Compound, Symmetry, Case, Functional, Remark, Calculated bandgap energy [eV], measured
As₂In₅P₃, C2, -, optB86b-vdW, doubtful: the gap is so narrow that the bands may be crossed or inverted, 0.1, "As2In5P3 (alloy, F-43m): band gap = 0.93 eV (film, 4 K, photoluminescence)"
(112̄0)-oriented Cr₂SbTe₆ surface, P3̄1m, 14.0 Å thin film, HSE06, not the ground state, 0.0, -
RbSbSr, P4/nmm, -, r2SCAN+D4, -, 1.7, -
(112̄0)-oriented ScSe₂Y surface, P3̄m1, 9.5 Å thin film, HSE06, -, 0.0, -
Co₂Sc₂Si, C2/c, -, HSE06, -, 0.0, -
(112̄0)-oriented Au₃Sn₃Zn surface, R3̄, 7.9 Å thin film, r²SCAN, -, 0.0, -
(112̄0)-oriented AuK₅P₂ surface, R3̄m, 11.1 Å thin film, HSE06, -, 0.7, -
AuKTe₂, P4/mbm, -, revTPSS, -, 0.9, -
GaAl3N2P2, Cm, "(010) surface, 3.5 Å film", HSE06, -, 3.5, -
(112̄0)-oriented CdNa₂STe surface, P3m1, 4.6 Å thin film, HSE06, -, 2.8, -
(101̄0)-oriented IrNi₅ surface, P6̄2m, 3.8 Å thin film, HSE06, -, 0.0, -
YLuS3, Cmcm, "(110) surface, 14.3 Å film", HSE06, -, 1.7, -
(1 0 0)-oriented Ge₂Pt₅ surface, C2/c, 10.7 Å thin film, HISS, -, 0.0, -
(1 1 0)-oriented Ag₄RuY₅ surface, P4/mmm, 9.9 Å thin film, GGA-PBEsol, -, 0.0, -
AuCu2Zn, Pmmm, "(110) surface, 8.7 Å film", HSE06, -, 0.0, -
Ca₂RuSi₂, C2/m, -, TASK, -, 0.0, -
(1 0 0)-oriented AgPd₄Sn surface, C2/m, 16.8 Å thin film, GGA-PBEsol, -, 0.0, -
BaAgBiSe3, P21/m, -, HISS, -, 1.8, -
CaAgGe2, P21/m, "(010) surface, 4.2 Å film", LDA, -, 0.0, -
(0001)-oriented Co₃Rh surface, P6₃/mmc, 4.1 Å thin film, HSE03, -, 0.0, -
nickel disulfide (NiS₂), Pnnm, "(1 0 0) facet, 9.0 Å thin film", r2SCAN+rVV10, -, 0.0, "bulk NiS2 (pyrite, Pa-3): band gap = 0.3 eV"
CdHRb₂Sb, P2₁/m, -, HSE06, -, 2.0, -
Cd₇SeTe₇Zn, Pmm2, -, r²SCAN, -, 1.0, -
MgSbZr, -, "(001) slab, ~7 Å thick, indexed on the ordered crystal's axes, outermost Mg replaced by Lu", GGA-PBEsol, -, 0.0, -
Li2SnS2O, P1, -, HSE06, -, 2.7, -
β-BiFeO3, Pnma, -, r²SCAN, not the ground state, 0.3, -
(1 1 0)-oriented Ir₄Nb₃Zn surface, P4/mmm, 6.1 Å thin film, r²SCAN, -, 0.0, -
(0 1 0)-oriented AlF₆In₂ surface, C2/m, 7.2 Å thin film, LDA, -, 0.0, -
Mo₅Se₈Te₂, Cm, "2D sheet, number of layers: 1", rVV10, -, 1.3, -
(1 1 0)-oriented GaPt₂SbZr₂ surface, I4̄2d, 6.6 Å thin film, HSEsol, -, 0.0, -
C₃Ti₃V, Cmcm, -, r²SCAN, -, 0.0, -
BaPt2In, P63/mmc, "(11-20) surface, 11.6 Å film", HSE06, -, 0.0, -